Formula  Symmetry  Case  Functional  Remark  Result  observed
Nb3N2  R-3c  (10-14) surface  r2SCAN  -  surface energy per unit area 2.56 J m-2  -
Co2CeGeC  Cmcm  -  r2SCAN  -  B_0 152 GPa  -
Fe3Ba3N5  P-1  -  r2SCAN  -  computed bandgap energy 0.00 eV  -
Au2Ba  P6/mmm  V_Au^{0} center  r2SCAN  -  ΔM_tot per vacancy 0.00 Bohr magnetons  -
WZr15Ca16O48  P-1  -  PBEsol  the magnetic order is undecided  largest atomic magnetic moment 0.71 Bohr magnetons; magnetic polarization J 0.02 T; unsigned degree of spin polarisation at E_F 100 %; lowest energy among non-FM spin configurations, referenced to FM -3 meV per magnetic atom  -
Hf4NbN5  I4/m  -  r2SCAN  -  magnetic moment per atom 0.00 μ_B/atom  -
Cu2As  P4/nmm  -  r2SCAN  -  D_calc 8.02 g/cc; energy above the convex hull of competing phases 10 meV per atom; atomisation energy per atom 3.54 eV/atom; electronic DOS g(E_F) 0.32 per eV per atom  -
β-indium monoselenide  P6_3/mmc  (0001)-oriented surface  r2SCAN+rVV10  -  surface energy per unit area 0.13 J m-2  -
Hf3SrN4  R-3m  -  r2SCAN  -  B_0 215 GPa  -
BiInS3  P21/m  -  DD-RSH-CAM with spin-orbit coupling  -  computed minimum direct energy gap less the fundamental gap with the dielectric-dependent range-separated hybrid DD-RSH-CAM 0.13 eV  -
VMnGa5  Cmmm  -  r2SCAN  -  B_0 108 GPa  -
neodymium chromite  Pnma  -  r2SCAN  4f levels left out  computed bandgap energy 2.49 eV  optical gap 3.1 eV (at room temperature, from a Tauc plot of absorption, on a polycrystal)
VTi4Ge3  P-31m  -  PBEsol  -  D_calc 6.30 g/cc; energy above the convex hull of competing phases -4 meV per atom; electronic DOS g(E_F) 0.73 per eV per atom  -
MgP2  P21/c  -  r2SCAN  -  magnetic moment per atom 0.00 μ_B/atom  -
InAuBa3  Pnma  slab: large  r2SCAN  -  r²SCAN ΔE_ads(H) -0.79 eV  -
Sr3BO3As  P6_3/mmc  -  HSE06  -  computed E_g^dir 3.03 eV  -